Calculated properties

| formula | symmetry | case | measured | functional | remark | result |
|---|---|---|---|---|---|---|
| monoclinic ordered SnS₁.₅Se₀.₅ | P2/m | - | - | PBE+D3(BJ) | - | unit cell dimension a 6.413 Å; b 3.708 Å; length of lattice vector c 11.72 Å; mass density 4.917 g/cm³; mean nearest-neighbor separation 2.606 Å; angle between the a and c axes of the conventional cell 90.04 ° |
| CuF₂ | - | nanosheet, isotropic in-plane strain of -1.2% | - | rSCAN | - | IP 7.97 eV |
| Al5InN6 | P4/mmm | - | - | PBEsol | - | effective mass of electrons 0.40 m0 |
| Ba2TiSnO6 | Fm-3m | - | - | PBE | - | atomic volume 13.9 Å³ per atom |
| monoclinic ordered CdS₀.₂₅Se₀.₅Te₀.₂₅ | Pm | - | - | PET-MAD-S 1.6 (machine-learned potential) | - | atomic volume 29.4 Å³ per atom |
| Sr2ScNbO6 | P4/mmm | - | - | LAK | - | computed band-gap energy 1.15 eV |
| cubic Sn | Fm3̄m | - | Sn (β (white), I41/amd): density 7.31 g/cm³ (293 K) | LDA | - | mass density 7.635 g/cm³; mean nearest-neighbor separation 3.318 Å; unit cell dimension a 4.692 Å; average nearest-neighbor distance at the 12-coordinate Sn site 3.318 Å |
| PtCoAl2 | Fm-3m | - | - | LDA | without LO-TO splitting | maximum zone-center phonon frequency (no LO-TO splitting) 339 cm-1 |
| Mg4TeSe3 | R3m | -1% biaxial strain in the (0001) plane | - | LDA | - | atomic volume 27.3 Å³ per atom |
| trigonal ordered W₀.₂₅Mo₀.₇₅S₁.₇₅Te₀.₂₅ | P3m1 | under biaxial strain of +2% in the (0001) plane | - | GFN1-xTB (tight binding) | - | ΔE vs. the undeformed cell 8.376 meV/atom; mean in-plane stress σ∥ (positive = tensile) 3.635 GPa |
| trigonal Nb₂MgBa₃O₉ | P3̄m1 | - | volume 13.65 Å³/atom (diffraction) | PBEsol | - | atomic volume 13.5 Å³ per atom |
| trigonal GaBaGeH | P3m1 | biaxially strained by +4.5% in the (112̄0) plane, cell otherwise fixed | - | PBE | doubtful | mean nearest-neighbor separation 2.207 Å; d_min(Ga–first shell) 1.777 Å; maximum first-shell bond length around gallium 1.777 Å |
| monoclinic Sc₂MgGeO₆ | P2₁/c | - | - | r²SCAN | - | unit cell dimension a 5.011 Å; b 5.329 Å; length of lattice vector c 8.967 Å; mass density 4.711 g/cm³; mean nearest-neighbor separation 1.937 Å; angle between the a and c axes of the conventional cell 123.6 ° |
| orthorhombic ReW₃S₈ | Pmm2 | +2.4% uniaxial deformation along [001] | - | PBE+D3(BJ) | - | unit cell dimension a 3.127 Å; b 12.08 Å; length of lattice vector c 5.589 Å; mass density 7.821 g/cm³; mean nearest-neighbor separation 2.400 Å; d_min(S–first shell) 2.380 Å |
| WV3O8 | Pmmm | - | - | PW91 | - | atomic volume 10.4 Å³ per atom |
| cubic VTmBa₂O₆ | Fm3̄m | - | - | PBE+U | - | enthalpy of formation -3.24 eV per atom |